First-principles data

Task: estimate the HSE06 hybrid DFT result for Al₂GaSb₃ in C222.
Answer: calculated smallest direct gap 1.407 eV

Task: estimate the PET-MAD-S 1.6+D3(BJ) (machine-learned potential) result for titanium trisulfide (TiS₃) in Cmcm.
Answer: min. optical phonon freq. at Γ (imag. as negative) 72.26 1/cm

Task: estimate the HSEsol result for Ti₃MoSi₄ in Pmm2.
Answer: near-Fermi-level density of states (DOS, window half-width ≈ 0.2 eV) 0.321 states/eV per atom

Task: estimate the BEEF-vdW result for AuGeSb in P3m1.
Answer: near-Fermi-level density of states (DOS, window half-width ≈ 0.4 eV) 0.523 states/eV per atom

Q: What does r2SCAN meta-GGA give for GaAl₃In₂As₄P₂ in Cm?
A: The calculated smallest direct gap is 1.054 eV.

Q: What does r2SCAN meta-GGA give for PdZr₂Sb₃ in P-4m2?
A: The lattice constant a is 3.955 angstrom, the unit cell dimension c is 8.649 angstrom, the density is 8.031 g/cm³ and the average distance from each atom to its closest neighbor is 2.914 angstrom.

Task: estimate the HSE06+D3(BJ) result for 1T-VS2 in P-3m1 (+1.2% uniaxial strain along [11-20]).
Answer: V/N 16.6 A^3/atom

Task: estimate the PET-MAD-S 1.6 (machine-learned potential) result for Na3LiSr2Se4 in Cm.
Answer: Hill shear modulus 19.65 GPa, Young's modulus (Voigt–Reuss–Hill average) 48.95 GPa, maximum zone-centre vibrational frequency of the computational cell 300.8 1/cm, enthalpy of mixing ΔH_mix from the P-3m1 end members Li₂SrSe₂ and Na₂SrSe₂ 14.14 meV atom⁻¹, ν_VRH 0.245 and polycrystalline longitudinal sound velocity 4.064 km/s

Q: What does HISS give for RhZnScO₄ in Imma?
A: The calculated smallest direct gap is 3.737 eV.

Q: What does DFT (PBEsol) give for Ga2AlPAs2 in P3m1 (+1.5% biaxial strain in the (0001) plane) (remark: without LO-TO splitting)?
A: The highest Γ-point phonon frequency is 395 1/cm.

Q: What does r²SCAN+D3(BJ) give for PoCl in C2/m (+2.25% (001) biaxial strain, out-of-plane dimension fixed)?
A: The calculated smallest direct gap is 0.654 eV.

Q: What does HSE06 hybrid DFT give for YAgCa₂ in P4mm?
A: The near-Fermi-level density of states (DOS, window half-width ≈ 0.2 eV) is 0.956 states/eV per atom and the Fermi velocity averaged over the Fermi surface is 3.005 10⁵ m/s.

Q: What does DFT (PBEsol) give for BaPdP in P63/mmc?
A: The min. optical phonon freq. at Γ (imag. as negative) is 65.17 1/cm, the ab-plane electron-phonon resistivity at room temperature is 24.77 μΩ-cm, the electron-phonon mass enhancement parameter λ is 0.550 and the electronic mean free path at room temperature is 4.703 nm.

Task: estimate the DFT (PBEsol) result for Co₃MoTi₄ in P4/mmm.
Answer: V/N 13.3 A^3/atom

Q: What does DFT (PBEsol) give for Sr₅BaSe₃Te₃ in Cm?
A: The polycrystalline longitudinal sound velocity is 3.806 km/s, the speed of sound (shear waves, polycrystal) is 2.208 km/s and the Debye temperature from elastic wave velocities is 225.8 K.

Task: estimate the r2SCAN meta-GGA result for silver aluminum selenide (AgAlSe₂) in P3m1 (-0.5% (0001) biaxial strain).
Answer: V/N 21.2 A^3/atom
Experimentally, unstrained AgAlSe2 (I-42d) has a volume of 23.83 Å³/atom (diffraction).

Task: estimate the PBEsol+SOC result for CaCrMnP2 in I-4m2 (-3% biaxial strain in the (100) plane).
Answer: total magnetic moment per atom 0.59 μB/atom

Q: What does DFT (PBEsol) give for MgHfCu4 in F-43m?
A: The bulk modulus K is 136 GPa.

Task: estimate the r²SCAN+D3(BJ) result for VHf₂S₂Se₃Te in Cm.
Answer: density 6.553 g/cm³, average distance from each atom to its closest neighbor 2.545 angstrom, lattice constant a 18.55 angstrom, lattice parameter b 3.495 angstrom, unit cell dimension c 6.866 angstrom and β (conventional cell) 107.7 deg

Q: What does r²SCAN+D3(BJ) give for Sr₄Cl₃FAt₄ in I-42m (remark: doubtful)?
A: The hole effective mass mh* harmonically averaged over directions is 0.903 m_0.

Q: What does HSEsol give for WCu2 in I4/mmm (on the lattice of TaCu2) (remark: without LO-TO splitting)?
A: The highest Γ-point phonon frequency is 217 1/cm.

Q: What does DFT-LDA give for WScBaNaO₆ in F-43m (remark: doubtful)?
A: The hole effective mass mh* harmonically averaged over directions is 1.500 m_0.

Task: estimate the HSE06+D3(BJ) result for HfZrSe2Te2 in Cm (-3% biaxial strain in the (100) plane).
Answer: V/N 24.8 A^3/atom

Task: estimate the HSE06 hybrid DFT result for NbCo₂Si₂ in I4/mmm (+1.6% (100) biaxial strain) (remark: without LO-TO splitting).
Answer: highest Γ-point phonon frequency 536 1/cm

Q: What does HSE06 hybrid DFT give for Hg₅Cd₂Te₇ in R3m (remark: doubtful: it includes the strain energy of another functional's geometry)?
A: The enthalpy of formation is -0.37 eV atom⁻¹.

Q: What does HSE06 hybrid DFT give for MoScN₃ in Ama2 (+3% (100) biaxial strain) (remark: without LO-TO splitting)?
A: The highest Γ-point phonon frequency is 942 1/cm.

Q: What does DFT (PBEsol) give for Co2AlGa2 in P-3m1?
A: The min. optical phonon freq. at Γ (imag. as negative) is 150.5 1/cm, the ab-plane electron-phonon resistivity at room temperature is 16.44 μΩ-cm, the c-axis electron-phonon resistivity at room temperature is 19.14 μΩ-cm, the electron-phonon mass enhancement parameter λ is 0.329 and the electronic mean free path at room temperature is 5.413 nm.

Q: What does HSEsol give for AlCu₂Pt in P2/m?
A: The calculated energy band gap is 0.00 eV.

Q: What does HSE06 hybrid DFT give for BaB₂PbO₆ in R-3?
A: The lattice constant a is 5.094 angstrom, the unit cell dimension c is 18.20 angstrom, the density is 5.630 g/cm³ and the average distance from each atom to its closest neighbor is 1.586 angstrom.

Q: What does rVV10 give for GaInSTe in P-3m1 (-0.5% (0001) biaxial strain)?
A: The strain energy is 0.318 meV atom⁻¹ and the average in-plane normal stress (+ tensile, − compressive) is -0.347 GPa.

Q: What does PET-MAD-S 1.6 (machine-learned potential) give for AlAg₂ in C2/m?
A: The enthalpy of formation is -0.03 eV atom⁻¹.

Task: estimate the PBEsol+SOC result for AlGa₄Sb₄As in Imm2.
Answer: V/N 27.5 A^3/atom